Simulation summary

r2SCAN run on magnesium lanthanum indium silicide (Mg2LaInSi) (space group I4mm, No. 107) finished: E_f = -0.45 eV atom⁻¹
LDA run on IrAl intermetallic (space group P3m1, No. 156) (remark: doubtful: it includes the strain energy of another functional's geometry) finished: E_f = -0.42 eV atom⁻¹ [expt.: IrAl (Pm-3m): formation enthalpy = -185 kJ/mol (give or take 0.018, by direct synthesis calorimetry)]